Computed values

Formula & Space group & Case & Method & Remark & Result & experimental value \\
\hline
VAs & P63/mmc & - & DFT (r2SCAN) & - & largest atomic moment 1.56 μB; magnetisation 0.00 T; size of the spin polarisation at Fermi level 0.0 %; lead of parallel spins over the best other order -92 meV per magnetic atom & - \\
Rb2LiTlF6 & Fm-3m & - & PBE0 & - & calculated least direct gap 6.33 eV; density 5.24 g/cm³; energy above competing phases 7 meV/atom & - \\
Rh4CuAl3 & Im-3m & - & DFT (r2SCAN) & - & shear modulus 108 GPa; Young's modulus 277 GPa & - \\
HB3O5 & P21 & - & DFT (r2SCAN) & - & density 2.93 g/cm³; energy above competing phases 37 meV/atom; cohesive energy 6.17 eV/atom & - \\
Cs3SbS3 & Cmc21 & - & r²SCAN+rVV10 & - & energy of formation -1.11 eV per atom & - \\
Ca13Ni2Zn3 & Immm & - & DFT (r2SCAN) & - & energy of formation -0.07 eV per atom & - \\
Na2CdH4 & Fddd & element: H & DFT (r2SCAN) & - & mean binding energy of the H 0.21 eV per atom; swelling with the H, against the emptied crystal 10.5 %; energy above rivals with all the H removed 7 meV per atom; size of the swelling with its H 10.5 %; mean binding energy of H 0.21 eV & - \\
perovskite ErVO3 & - & - & r²SCAN+U & - & volume 11.0 Å³ per atom & - \\
NaBiO3 & Pnna & - & DFT (r2SCAN) & - & calculated band gap 1.04 eV & NaBiO3 (R-3): optical gap = 2.6 eV (at an unstated temperature) \\
NaFeN & P4/nmm & - & DFT (r2SCAN) & - & largest atomic moment 2.79 μB; magnetisation 0.00 T; size of the spin polarisation at Fermi level 0.0 %; lead of parallel spins over the best other order -303.7 meV per magnetic atom & - \\
Co4O(PO4)2Cl & Pmn21 & - & r²SCAN+U & - & largest atomic moment 2.71 μB; magnetisation 0.00 T & - \\
MnAu(SO4)2 & P-1 & - & r²SCAN+U & - & density 4.57 g/cm³; energy above competing phases 31 meV/atom & - \\
NaV2F5 & Imm2 & - & r²SCAN+U & - & spin polarisation of a current along its best direction 0.0 %; largest altermagnetic splitting 0.00 eV; mean altermagnetic splitting 0.000 eV; lead of the best altermagnetic order over the best other -6.8 meV per magnetic atom & - \\
LuBeSn & P63/mmc & - & DFT (r2SCAN) & - & energy of formation -0.41 eV per atom & - \\
CeNiSi2 & Cmcm & - & DFT (r2SCAN) & - & density 6.25 g/cm³; energy above competing phases -40 meV/atom; cohesive energy 5.34 eV/atom; states at Fermi level 0.94 per eV per atom & density = 6.12 g/cm³ (CeNiSi2 type, X-ray density, X-ray diffraction) \\
MgS2O7 & P21 & - & DFT (PBE) & - & density 2.34 g/cm³; energy above competing phases -68 meV/atom; cohesive energy 4.58 eV/atom & - \\
B2 PbSe & - & - & r²SCAN+rVV10 & - & bulk modulus 58 GPa & PbSe (rock salt, Fm-3m): bulk modulus = 47.9 GPa (298 K, high-pressure neutron powder diffraction) \\
AlCrF5 & Cmmm & - & r²SCAN+U & - & net moment 0.00 μB per atom & - \\
Nb2Mn3Fe & Ama2 & - & DFT (r2SCAN) & - & density 7.84 g/cm³; energy above competing phases 7 meV/atom; cohesive energy 4.55 eV/atom; states at Fermi level 0.82 per eV per atom & - \\
AgPbBr3 & R-3 & - & r²SCAN+rVV10 & - & shear modulus 6 GPa; Young's modulus 16 GPa & - \\
CsSnI3 & Cmcm & - & r²SCAN+rVV10 & the crystal is unstable & energy to give off solid I 0.84 eV per I atom & - \\
ScTaReIr & F-43m & - & DFT (r2SCAN) & - & density 15.43 g/cm³; energy above competing phases 166 meV/atom; cohesive energy 7.31 eV/atom; states at Fermi level 0.10 per eV per atom & - \\
Na2TiIrO6 & P21/c & - & r²SCAN+U & - & density 5.85 g/cm³; states at Fermi level 0.124 per eV per atom & - \\
Li4MgP2 & R-3m & - & hybrid DFT (HSE06) & - & calculated band gap 1.34 eV & - \\